hexagonal Ga2Li in P6_3/mmc by r²SCAN -> V/N 17.0 Å3/atom
orthorhombic Cs2PtTe2 in Immm by r²SCAN+rVV10 -> V/N 37.5 Å3/atom
cubic Cs2Ge2Te5 in P2_13 by r²SCAN+rVV10 -> V/N 42.6 Å3/atom
delta-MoN in P6_3mc by r²SCAN -> V/N 10.1 Å3/atom; vs expt.: volume 10.01 Å³/atom (diffraction)
cubic Mg3Sb2 in Ia-3 by r²SCAN -> V/N 29.5 Å3/atom; vs expt.: Mg3Sb2 (P-3m1): volume 26.18 Å³/atom (diffraction)
orthorhombic As4Li5MgNiV in I222 by r²SCAN+rVV10 -> V/N 17.1 Å3/atom
Sc2VB5 in Cmcm by r²SCAN -> V/N 9.7 Å3/atom
orthorhombic Hf8Li3MgN16Zr4 in Fmm2 by r²SCAN -> V/N 11.4 Å3/atom
NaBa3Hf2Nb2O12 in P-4m2 by r²SCAN -> V/N 13.8 Å3/atom
cubic CMgNi3 in Pm-3m by r²SCAN -> V/N 10.8 Å3/atom
cubic BaKNbO6Sn in F-43m by r²SCAN -> V/N 13.4 Å3/atom
orthorhombic O3Sc2 in Amm2 by r²SCAN -> V/N 13.8 Å3/atom; vs expt.: O3Sc2 (Ia-3): volume 11.96 Å³/atom (diffraction)